formula	space group	system	theory	volume [Å3/atom]	lab value
Pb31SnSe32	Pm-3m	-	r2SCAN+rVV10	28.9	-
RuGe4	I4/mcm	-	r2SCAN	17.9	-
Al15C8Re	P3m1, No. 156	-	r2SCAN	13.1	-
Ca8Fe6O48Si16SnZn	C2, No. 5	-	r2SCAN+U	11.5	-
ClSe15Zn16	Cm, No. 8	-	r2SCANh	23.1	-
Ba3GeO4	Pmn21, No. 31	-	r2SCAN	20.4	-
RhTa6W5	Immm, No. 71	-	r2SCAN+rVV10	16.5	-
Be2MgP2	P-3m1, No. 164	-	r2SCAN+rVV10	14.2	-
F2Mn3O4Si	Pnma, No. 62	-	r2SCAN+U	12.1	-
NiAs-type MgPo	P63/mmc	-	r2SCAN+rVV10	28.4	-
Al2CaP2	R-3m, No. 166	-	HSE06	21.3	-
ErFeIr	Imma	-	r2SCAN	16.9	-
La2MgGeO6	R-3	-	HSE06	11.7	-
SnGe4O9	C2	-	HSE06	12.9	-
Rb2LiGaF6	R-3m	-	r2SCAN	14.0	volume = 14.17 Å³/atom (diffraction)
Al2O4Pb	Ama2, No. 40	-	r2SCAN	14.2	volume = 14.14 Å³/atom (diffraction)
GdKNaO5Ta	P4/nmm, No. 129	-	r2SCAN	14.7	-
BMgSc	P-3m1, No. 164	-	r2SCAN+rVV10	16.6	-
In3Sc10Te3	P-62m, No. 189	-	r2SCAN	23.2	-
Ge16O56TiY15	Cm, No. 8	-	r2SCAN	11.0	-
CdSb4Se7	P-3m1, No. 164	-	r2SCAN+rVV10	26.4	-
NiAs-type MnSb	-	-	r2SCAN+rVV10	21.2	volume = 21.26 Å³/atom (diffraction)
AlBe4Ir	F-43m, No. 216	-	r2SCAN+rVV10	9.4	-
Se8SrZr4	R-3m, No. 166	-	r2SCAN+rVV10	27.7	-
InSbO2	P63/mmc	-	r2SCAN	16.0	-
Cd8Sb15Si8Te	C2, No. 5	-	PBEsol	29.9	-
Bi3BrSe2	Cmmm, No. 65	-	r2SCAN+rVV10	29.1	-
Bi12NiTa3O28	P1	-	r2SCAN	14.6	-
Li3W2N5	I41	-	r2SCAN	13.5	-
AgPo2Sc	P-3m1, No. 164	-	r2SCAN+rVV10	28.2	-
C15SV64	I-4m2, No. 119	non-spin-polarized	r2SCAN	11.9	-
Cu12O16P3Ta	P3m1, No. 156	-	r2SCANh	11.8	-